Ag4CS6Si (space group Pm, #6); DFT (r2SCAN); mass density 4.512 g cm⁻³; ⟨d_NN⟩ 2.076 angstrom; a-axis length 3.635 angstrom; lattice parameter b 11.76 angstrom; unit-cell parameter c 5.716 angstrom; ∠(a, c) of the conventional cell 91.40 °
O6RuSb2Ti (space group C2/m, #12); DFT (r2SCAN); mass density 6.321 g cm⁻³; ⟨d_NN⟩ 1.996 angstrom; a-axis length 6.139 angstrom; lattice parameter b 5.375 angstrom; unit-cell parameter c 7.788 angstrom; ∠(a, c) of the conventional cell 92.86 °
Hg5S4SeTeZn (space group Pm, #6); DFT (r2SCAN); mass density 7.206 g cm⁻³; ⟨d_NN⟩ 2.537 angstrom; a-axis length 6.012 angstrom; lattice parameter b 4.213 angstrom; unit-cell parameter c 12.77 angstrom; ∠(a, c) of the conventional cell 90.28 °
AlCo7Nb3Ti (space group R3m, #160); DFT (PBEsol); mass density 8.534 g cm⁻³; ⟨d_NN⟩ 2.438 angstrom; a-axis length 4.763 angstrom; unit-cell parameter c 22.76 angstrom; mean distance d_avg of the 6 nearest atoms from the Al site 2.373 angstrom
AuCu3-type In3U; DFT (PBEsol) (remark: not the ground state); mass density 10.23 g cm⁻³; ⟨d_NN⟩ 3.221 angstrom; a-axis length 4.555 angstrom; mean distance d_avg of the 12 nearest atoms from the In site 3.221 angstrom [observed: a = 4.601 Å (Cu3Au type, polycrystal, 298 K, X-ray diffraction)]
CaCl6Cu (space group R-3, #148); DFT (PBEsol); mass density 2.938 g cm⁻³; ⟨d_NN⟩ 2.356 angstrom; a-axis length 5.897 angstrom; unit-cell parameter c 17.81 angstrom; mean radius of the first coordination shell around the chlorine site 2.297 angstrom
Ba2CoO6U (space group Fm-3m, #225); DFT (PBEsol); mass density 7.843 g cm⁻³; ⟨d_NN⟩ 2.229 angstrom; a-axis length 8.269 angstrom; mean distance d_avg of the 6 nearest atoms from the Co site 2.051 angstrom [observed: a = 8.374 Å (experimental value quoted from Galasso)]
Co2V3 (space group C2/c, #15); DFT (r2SCAN); mass density 7.543 g cm⁻³; ⟨d_NN⟩ 2.351 angstrom; a-axis length 8.810 angstrom; lattice parameter b 4.418 angstrom; unit-cell parameter c 6.543 angstrom; ∠(a, c) of the conventional cell 110.6 °
SC16 aluminum arsenide; DFT (r2SCAN); mass density 4.002 g cm⁻³; ⟨d_NN⟩ 2.409 angstrom; a-axis length 6.968 angstrom; mean distance d_avg of the 4 nearest atoms from the Al site 2.489 angstrom [observed: AlAs (zincblende, F-43m): density = 3.76 g/cm³ (calculated from lattice parameter)]
Hg2MgSe4Zn (space group R3m, #160); DFT (PBEsol); mass density 6.303 g cm⁻³; ⟨d_NN⟩ 2.548 angstrom; a-axis length 4.222 angstrom; unit-cell parameter c 41.31 angstrom; mean distance d_avg of the 4 nearest atoms from the Se site 2.587 angstrom
ordered Ti0.5Zr0.5N (space group C2/m, #12); DFT (r2SCAN); mass density 6.393 g cm⁻³; ⟨d_NN⟩ 2.169 angstrom; a-axis length 13.68 angstrom; lattice parameter b 3.131 angstrom; unit-cell parameter c 6.248 angstrom; ∠(a, c) of the conventional cell 103.3 °
AlAsGaN (space group Pmm2, #25); DFT (r2SCAN); mass density 4.798 g cm⁻³; ⟨d_NN⟩ 2.097 angstrom; a-axis length 3.539 angstrom; lattice parameter b 3.623 angstrom; unit-cell parameter c 5.010 angstrom; mean distance d_avg of the 4 nearest atoms from the N site 2.034 angstrom
ordered IrGa0.2Al0.8 (space group P4/mmm, #123); DFT (r2SCAN); mass density 14.02 g cm⁻³; ⟨d_NN⟩ 2.596 angstrom; a-axis length 3.003 angstrom; unit-cell parameter c 14.96 angstrom; mean distance d_avg of the 8 nearest atoms from the Ir site 2.598 angstrom
Ge6O (space group P-31m, #162); DFT (r2SCAN); mass density 6.184 g cm⁻³; ⟨d_NN⟩ 2.355 angstrom; a-axis length 5.392 angstrom; unit-cell parameter c 4.817 angstrom; mean radius of the first coordination shell around the germanium site 2.355 angstrom
O2Y (space group Fm-3m, #225); DFT (r2SCAN); mass density 5.078 g cm⁻³; ⟨d_NN⟩ 2.342 angstrom; a-axis length 5.408 angstrom; shortest interatomic distance involving Y 2.342 angstrom
CdNi2 (space group Pnma, #62); DFT (r2SCAN); mass density 9.612 g cm⁻³; ⟨d_NN⟩ 2.526 angstrom; a-axis length 5.300 angstrom; lattice parameter b 3.818 angstrom; unit-cell parameter c 7.848 angstrom; mean distance d_avg of the 12 nearest atoms from the Cd site 2.676 angstrom
Ag2S3Si (space group Cc, #9); DFT (r2SCAN); mass density 4.455 g cm⁻³; ⟨d_NN⟩ 2.242 angstrom; a-axis length 6.595 angstrom; lattice parameter b 12.33 angstrom; unit-cell parameter c 6.425 angstrom; ∠(a, c) of the conventional cell 104.0 ° [observed: Ag2S3Si (monoclinic, P21/c): density = 4.3988 g/cm³ (calculated from X-ray cell)]
Au3Mn2Pt3 (space group Pmmm, #47); DFT (PBEsol); mass density 17.31 g cm⁻³; ⟨d_NN⟩ 2.758 angstrom; a-axis length 3.963 angstrom; lattice parameter b 4.002 angstrom; unit-cell parameter c 7.776 angstrom; mean distance d_avg of the 12 nearest atoms from the Pt site 2.788 angstrom
AgLi8 (space group I4/mmm, #139); DFT (r2SCAN); mass density 1.653 g cm⁻³
Al3Hf5 (space group I4/mcm, #140); DFT (r2SCAN); mass density 10.25 g cm⁻³; ⟨d_NN⟩ 2.814 angstrom; a-axis length 10.83 angstrom; unit-cell parameter c 5.381 angstrom; mean radius of the first coordination shell around the hafnium site 3.167 angstrom
Cd4Hg6S3Se6Te (space group Pm, #6); DFT (PBEsol); mass density 6.931 g cm⁻³; ⟨d_NN⟩ 2.609 angstrom; a-axis length 7.456 angstrom; lattice parameter b 4.303 angstrom; unit-cell parameter c 17.73 angstrom; ∠(a, c) of the conventional cell 98.05 °
HfNb3Pt8 (space group Immm, #71); DFT (r2SCAN); mass density 16.96 g cm⁻³; ⟨d_NN⟩ 2.739 angstrom; a-axis length 4.821 angstrom; lattice parameter b 8.485 angstrom; unit-cell parameter c 9.659 angstrom; mean distance d_avg of the 10 nearest atoms from the Hf site 2.817 angstrom
Ga2IrTi6 (space group P-62m, #189); DFT (r2SCAN); mass density 6.964 g cm⁻³; ⟨d_NN⟩ 2.652 angstrom; a-axis length 7.430 angstrom; unit-cell parameter c 3.087 angstrom; mean distance d_avg of the 6 nearest atoms from the Ir site 2.534 angstrom
CeCoRhSiSn (space group Imm2, #44); DFT (PBEsol); mass density 8.377 g cm⁻³; ⟨d_NN⟩ 2.497 angstrom; a-axis length 4.040 angstrom; lattice parameter b 4.107 angstrom; unit-cell parameter c 10.72 angstrom; mean distance d_avg of the 22 nearest atoms from the Ce site 3.490 angstrom
TaTiW2 (space group Pm-3m, #221); DFT (r2SCAN); mass density 15.08 g cm⁻³; ⟨d_NN⟩ 2.771 angstrom; a-axis length 6.405 angstrom
Cl6RaSi (space group R-3, #148); hybrid DFT (HSE06); mass density 3.755 g cm⁻³; ⟨d_NN⟩ 2.349 angstrom; a-axis length 9.376 angstrom; unit-cell parameter c 8.134 angstrom; mean distance d_avg of the 6 nearest atoms from the Si site 2.212 angstrom
AuLiP2Sr2 (space group Pmm2, #25); DFT (r2SCAN); mass density 5.337 g cm⁻³; ⟨d_NN⟩ 2.730 angstrom; a-axis length 4.288 angstrom; lattice parameter b 4.308 angstrom; unit-cell parameter c 14.86 angstrom; mean distance d_avg of the 3 nearest atoms from the Au site 2.507 angstrom
Au5Mo3 (space group Cmmm, #65); DFT (r2SCAN); mass density 15.60 g cm⁻³; ⟨d_NN⟩ 2.703 angstrom; a-axis length 7.872 angstrom; lattice parameter b 8.605 angstrom; unit-cell parameter c 4.001 angstrom; mean distance d_avg of the 12 nearest atoms from the Mo site 2.891 angstrom
NiSi3TiZr (space group Amm2, #38); DFT (r2SCAN); mass density 5.151 g cm⁻³; ⟨d_NN⟩ 2.567 angstrom; a-axis length 3.613 angstrom; lattice parameter b 3.621 angstrom; unit-cell parameter c 13.90 angstrom; mean distance d_avg of the 12 nearest atoms from the Zr site 2.975 angstrom
VOCl3 (space group Aem2); rev-vdW-DF2; mass density 2.134 g cm⁻³; ⟨d_NN⟩ 1.919 angstrom; a-axis length 8.050 angstrom; lattice parameter b 10.71 angstrom; unit-cell parameter c 6.252 angstrom; mean radius of the first coordination shell around the chlorine site 2.141 angstrom
AgPdSn (space group F-43m, #216); DFT (r2SCAN); mass density 8.924 g cm⁻³; ⟨d_NN⟩ 2.720 angstrom; a-axis length 6.282 angstrom; mean distance d_avg of the 8 nearest atoms from the Pd site 2.720 angstrom
Co3Si (space group Pm-3m), spins alternating (111) planes; DFT (PBEsol); mass density 8.405 g cm⁻³; ⟨d_NN⟩ 2.428 angstrom